{"formula": "HgSO4", "sg": "Pmn21", "xc": "DFT-PBEsol", "G_VRH [GPa]": 19.37, "E_VRH [GPa]": 52.80}
{"formula": "KYHf₂O₆", "sg": "Amm2", "xc": "DFT-PBEsol", "volume per atom [Å³/atom]": 13.6}
{"formula": "wurtzite indium(III) phosphide", "xc": "DFT-PBE", "volume per atom [Å³/atom]": 26.4, "lab value": "InP (F-43m): volume 25.27 Å³/atom (diffraction)"}
{"formula": "AlNO₄", "sg": "I4̄", "xc": "DFT-PBEsol", "volume per atom [Å³/atom]": 10.9}
{"formula": "alpha-thallium metal", "xc": "DFT-PBE", "volume per atom [Å³/atom]": 31.2, "lab value": "volume 28.04 Å³/atom (5 K, diffraction)"}
{"formula": "Ga₂TeSe", "case": "freestanding sheet, +2% uniaxial strain in its plane, at right angles to a shortest lattice vector, other dimensions held", "xc": "DFT-r2SCAN", "remark": "doubtful", "E_vac − E_VBM [eV]": 5.83}
{"formula": "Fe2PSe5", "sg": "Imma", "xc": "DFT-PBEsol", "formation energy from the elements [eV atom⁻¹]": 0.06}
{"formula": "marcasite-type FeSe2", "sg": "Pnnm", "xc": "DFT-PBEsol", "harmonic average of the effective mass of holes over crystal directions [m0]": 0.644}
{"formula": "TaSi₄C₅", "sg": "R3m", "xc": "DFT-PBEsol", "density of states within about 0.2 eV of the Fermi energy [states/eV per atom]": 0.243}
{"formula": "Zn₃PSb", "sg": "Pmm2", "case": "+2.4% biaxial strain in the (001) plane", "xc": "DFT-PBEsol", "remark": "doubtful", "E_strained − E_unstrained [meV atom⁻¹]": 6.492}
{"formula": "CaMnAsBr", "sg": "Pmm2", "xc": "PET-OMat-S (machine-learned potential)", "remark": "not the ground state; without LO-TO splitting", "maximum zone-center phonon frequency (no LO-TO splitting) [cm⁻¹]": 288}
{"formula": "TaNbCo₄", "sg": "R3̄m", "xc": "MACE-MPA-0 (machine-learned potential)", "elastic constant C44 [GPa]": 71.64, "VRH Poisson's ratio": 0.356, "longitudinal wave velocity of the polycrystalline aggregate [km/s]": 5.547, "shear sound speed (polycrystalline) [km/s]": 2.620, "Debye temperature from elastic constants [K]": 375.6}
{"formula": "MgLiSn", "sg": "F-43m", "xc": "DFT-PBEsol", "density of states within about 0.2 eV of the Fermi energy [states/eV per atom]": 0.425, "mean magnitude of the group velocity on the Fermi surface [10⁵ m/s]": 8.394}
{"formula": "HfZrNb2O8", "sg": "Pm", "xc": "DFT-r2SCAN", "remark": "doubtful: it includes the strain energy of another functional's geometry", "formation energy from the elements [eV atom⁻¹]": -3.18}
{"formula": "scheelite SrWO4", "sg": "I41/a", "case": "+2.4% uniaxial strain along [001]", "xc": "mBJ", "remark": "doubtful", "CBM effective mass [m0]": 4.38}
{"formula": "SnGe₃SSe₂Te", "sg": "Pmm2", "xc": "RPBE", "remark": "doubtful: it includes the strain energy of another functional's geometry", "formation energy from the elements [eV atom⁻¹]": -0.12}
{"formula": "Ga₃AlAs₄", "sg": "P3m1", "case": "+1.5% uniaxial strain along [0001]", "xc": "DFT-PBE", "E_strained − E_unstrained [meV atom⁻¹]": 2.041, "uniaxial stress (tension positive) [GPa]": 1.902}
{"formula": "rock-salt yttrium arsenide", "xc": "DFT-r2SCAN", "density of states within about 0.2 eV of the Fermi energy [states/eV per atom]": 0.077, "G_VRH [GPa]": 57.38, "E_VRH [GPa]": 139.4, "elastic constant C11 [GPa]": 189.5, "elastic constant C12 [GPa]": 27.29, "elastic constant C44 [GPa]": 45.38}
{"formula": "LiMnSnO₄", "sg": "Pmc2₁", "case": "spins ferromagnetic", "xc": "revTPSS", "magnetic moment [μ_B/atom]": 0.57}
{"formula": "WMo₃Se₈", "sg": "Pmm2", "case": "+2.4% shear strain between [100] and [010]", "xc": "DFT-PBE", "harmonic average of the effective mass of holes over crystal directions [m0]": 0.857}
{"formula": "rock-salt hafnium monocarbide", "case": "+0.5% biaxial strain in the (001) plane", "xc": "PW91", "density of states within about 0.2 eV of the Fermi energy [states/eV per atom]": 0.141, "E_strained − E_unstrained [meV atom⁻¹]": 1.109, "mean in-plane stress σ∥ (positive = tensile) [GPa]": 2.762}
{"formula": "Ag₂VO₃", "sg": "P2₁/c", "xc": "PBE+U", "maximum site-projected spin moment [μB]": 1.060}
{"formula": "titanium tribromide (TiBr₃)", "case": "freestanding sheet", "xc": "DFT-PBEsol", "remark": "without LO-TO splitting", "maximum zone-center phonon frequency (no LO-TO splitting) [cm⁻¹]": 318}
{"formula": "Ru3Ir", "sg": "P-3m1", "case": "+1% biaxial strain in the (11-20) plane", "xc": "PET-OMat-S (machine-learned potential)", "volume per atom [Å³/atom]": 14.2}
{"formula": "SiGe", "sg": "Amm2", "case": "-1.2% biaxial strain in the (100) plane", "xc": "DFT-PBE", "volume per atom [Å³/atom]": 21.7}
{"formula": "Ti₂SeS", "sg": "Pmm2", "xc": "DFT (LDA)", "mean magnitude of the group velocity on the Fermi surface [10⁵ m/s]": 2.232}
{"formula": "YTaC₂", "sg": "R3̄m", "xc": "PET-MAD-S 1.6 (machine-learned potential)", "lowest zone-center optical phonon frequency (negative if imaginary) [cm⁻¹]": 100.2}
{"formula": "CoFe", "sg": "Cmm2", "case": "+4.5% biaxial strain in the (010) plane", "xc": "MEAM (force field)", "E_strained − E_unstrained [meV atom⁻¹]": 49.44, "mean in-plane stress σ∥ (positive = tensile) [GPa]": 13.87}
{"formula": "cristobalite-type boron phosphate", "sg": "I4̄", "case": "-0.5% uniaxial strain along [100]", "xc": "PBE+D3(BJ)", "remark": "doubtful", "harmonic average of the effective mass of holes over crystal directions [m0]": 3.883}
{"formula": "Bi2SeTe2", "case": "sheet", "xc": "WC", "lowest zone-center optical phonon frequency (negative if imaginary) [cm⁻¹]": 40.24}
{"formula": "HfSnO₄", "sg": "Cmmm", "case": "+2% biaxial strain in the (001) plane", "xc": "DFT-PBEsol", "remark": "without LO-TO splitting", "maximum zone-center phonon frequency (no LO-TO splitting) [cm⁻¹]": 727}
{"formula": "thortveitite-type manganese pyrovanadate", "case": "+3% uniaxial strain along [100], other dimensions held", "xc": "DFT-r2SCAN", "mean distance to the closest neighbouring atom [Å]": 1.798, "shortest Mn nearest-neighbour distance [Å]": 2.094, "longest Mn–neighbour distance in the first coordination sphere [Å]": 2.248}